Computed values

compound  symmetry  system  expt.  method  remark  result
strontium cobalt nickel fluoride SrCo2NiF8  No. 10  -  -  GGA-PBEsol  not the ground state  formation energy -2.13 eV per atom
CoSb2-type IrN2  -  under biaxial strain of -2.25% in the (100) plane, other dimensions fixed  -  HSE  -  mean electron effective mass 1.57 electron masses
Ti2V3N5  P-6m2  -  -  PBEsol+DMFT  -  computed band gap 0.00 eV
titanium niobium aluminum carbide TiNbAlC  No. 164  -  -  r²SCAN  -  density 5.245 g/cm³; mean distance to the nearest neighbour 2.329 Å; lattice constant a 3.079 Å; lattice constant c 13.86 Å; mean distance from the Nb site to its 3 nearest neighbours 2.177 Å
Cd3BeS2Te2  No. 6  -0.75% (001) biaxial strain  -  r²SCAN  -  computed smallest direct gap 0.805 eV
Cd3SbCl3  No. 6  -  -  GGA-PBEsol  -  mean electron effective mass 0.17 electron masses
Lu4CSe3  No. 65  -  -  SevenNet-0 (machine-learned potential)  -  shear modulus (Hill average) 45.58 GPa; Young's modulus (Hill average) 116.2 GPa; Poisson's ratio (Hill average) 0.274; longitudinal speed of sound in a polycrystal 3.925 km/s; transverse speed of sound in a polycrystal 2.188 km/s; elastic Debye temperature 264.2 K
gadolinium aluminum oxide Gd3AlO  No. 115  at 6 GPa  -  HSE12s  -  density of states within about 0.4 eV of the Fermi level 0.422 states/eV per atom; largest spin moment on one atom 7.110 μB
intermetallic Y4Au3Zn  No. 123  -  -  GGA-PBEsol  -  volume 22.2 Å³ per atom
vanadium tantalum oxide VTaO4  No. 13  -  -  HISS  doubtful  computed band gap 3.99 eV
yttrium iron carbide YFeC2  No. 9  -  -  LDA  -  density of states within about 0.2 eV of the Fermi level 0.520 states/eV per atom
titanium platinum boride Ti3PtB4  No. 47  -  -  PET-OMat-S (machine-learned potential)  -  bulk modulus 223 GPa
WMo2Se6  P-6m2  -3% biaxial strain in the (0001) plane  -  HSE06+D3  -  mean electron effective mass 0.44 electron masses
intermetallic Co2Ag3Ni3  No. 38  -  -  MACE-MPA-0 (machine-learned potential)  without LO-TO splitting  highest zone-center phonon frequency 203 cm⁻¹
C4H4N6O5  No. 14  -  optical gap = 2.45 eV (295 K, optical absorption edge)  MS-B86bl  -  computed band gap 1.57 eV
intermetallic Mn5Fe2Co7  No. 123  -  -  HSE  doubtful: the cell isn't fully relaxed  density of states within about 0.4 eV of the Fermi level 0.395 states/eV per atom; spin polarisation near the Fermi level -46.30 %; largest spin moment on one atom 3.864 μB